Calculations on Ir substituting for Ta in Li7TaO6 (R3) (1 in 4) with HSE06 yield a calculated widest gap near the Fermi level of 2.726 eV, a calculated gap between filled and empty levels of 1.619 eV, a net spin moment of the cell of 2 μB and a largest spin moment on one atom of 1.276 μB.
With DD-RSH-CAM, we obtain for the Bi_Si defect in ZnSiO3 (Ibam) (1 in every 8 substituted) (remark: doubtful) a calculated widest gap near the Fermi level of 4.149 eV.
With PBEsol, we obtain for the neutral V_Bi defect in SrBi2Al2O7 (R32) (48-atom simulation cell) (remark: doubtful) a calculated widest gap near the Fermi level of 2.842 eV.
With DD-PBE0, we obtain for Sr3Lu4O9 (R3) a calculated widest gap near the Fermi level of 5.919 eV and a calculated gap between filled and empty levels of 5.919 eV.
With LDA+U, we obtain for rutile SnO2 (P4_2/mnm) a calculated widest gap near the Fermi level of 0.656 eV and a calculated gap between filled and empty levels of 0.656 eV. In the lab, it shows a band gap of 3.5 eV (approximate).
Calculations on a neutral As vacancy in RbNa5As2 (Immm) (32-atom cell) with HSE06 (remark: doubtful) yield a calculated widest gap near the Fermi level of 0.338 eV, a calculated gap between filled and empty levels of 0.338 eV and a net spin moment of the cell of 1 μB.
With HSE06, we obtain for the Cs_K defect in K2Te3 (Pnma) (1 in every 24 substituted) a calculated widest gap near the Fermi level of 1.352 eV and a calculated gap between filled and empty levels of 1.352 eV.
Calculations on the I_Te defect (site 3 of 4) in HgZn2SeTe2 (Cm) (dopant: I, 12.5%) with HSE06 yield a calculated widest gap near the Fermi level of 0.388 eV and a calculated gap between filled and empty levels of 0.000 eV.
With HLE17, we obtain for P substituting for N in La3NTe3 (C2/m) (1 in 4) a calculated widest gap near the Fermi level of 0.835 eV and a calculated gap between filled and empty levels of 0.835 eV.
With PBEsol, we obtain for I substituting for S in CuCNS (P63mc) (1 in 8) a calculated widest gap near the Fermi level of 1.587 eV and a calculated gap between filled and empty levels of 0.254 eV. Experiment gives undoped CuCNS (P63mc) a band gap of 3.6 eV.
Calculations on the Te_I defect in β-CuI (P-3m1) (1 in every 18 substituted) with LDA yield a calculated widest gap near the Fermi level of 1.330 eV and a calculated gap between filled and empty levels of 0.000 eV. When undoped CuI (F-43m) is measured, the band gap is 2.95 eV (298 K).
Calculations on a neutral Sb-on-Ag antisite in Cs3KAg2Sb2 (Pm) (32-atom cell) with HSE06 yield a calculated widest gap near the Fermi level of 1.226 eV and a calculated gap between filled and empty levels of 1.226 eV.
Calculations on a neutral Fe interstitial in ZnFePO5 (P-1) (32-atom cell) with HISS (remark: doubtful) yield a calculated widest gap near the Fermi level of 0.827 eV.
With B3PW91, we obtain for S substituting for Cl in BaO6Cl2 (Fdd2) (1 in 8) (remark: doubtful) a calculated widest gap near the Fermi level of 3.427 eV.
Calculations on a neutral S vacancy (next to 1 Cd and 3 Zn) in Cd4Zn2S3Se3 (Cm) (36-atom cell) with DD-r²SCANH yield a calculated widest gap near the Fermi level of 2.387 eV and a calculated gap between filled and empty levels of 2.387 eV.
With sX-LDA, we obtain for the Ni_Li defect in Li2O (Fm-3m) (1 in every 32 substituted) (remark: doubtful) a calculated widest gap near the Fermi level of 2.516 eV. As measured, undoped Li2O (Fm-3m) has a band gap of 8.0 eV (single crystal).
With HSE06, we obtain for CuGa4AlTe8 (P-42m) a calculated widest gap near the Fermi level of 1.013 eV and a calculated gap between filled and empty levels of 1.013 eV.
With r2SCAN, we obtain for CdHgZn2Te4 (Cm) a calculated widest gap near the Fermi level of 0.833 eV and a calculated gap between filled and empty levels of 0.833 eV.
Calculations on the neutral Cu_i defect in Rb2CdCl2Br2 (I4/mmm) (35-atom simulation cell) with r2SCAN yield a calculated widest gap near the Fermi level of 1.330 eV and a calculated gap between filled and empty levels of 0.000 eV.
Calculations on AgNCO (R-3) with DD-r²SCANH yield a calculated widest gap near the Fermi level of 5.695 eV and a calculated gap between filled and empty levels of 5.695 eV.
Calculations on the Mn_Pb defect (site 2 of 2) in Pb3O4 (Pbam) (1 in every 12 substituted) with LDA (remark: doubtful: the moment doesn't fit the electron count, so bands are partly filled on this k-mesh) yield a calculated widest gap near the Fermi level of 0.479 eV and a calculated gap between filled and empty levels of 0.000 eV. As measured, undoped Pb3O4 (red lead, P42/mbc) has a band gap of 2.14 eV.
With r²SCAN+rVV10, we obtain for the Cd_Ag defect in LiAgAl2Se4 (I-42m) (1 in every 5 substituted) a calculated widest gap near the Fermi level of 1.961 eV and a calculated gap between filled and empty levels of 0.000 eV.
With DD-RSH-CAM, we obtain for the Mo_Ca defect in sodalite-type Ca4Al6O13 (1 in every 8 substituted) (remark: doubtful) a calculated widest gap near the Fermi level of 3.564 eV.
Calculations on MgMnVP2O8F2 (P-1) with CAM-B3LYP (remark: doubtful) yield a calculated widest gap near the Fermi level of 3.949 eV.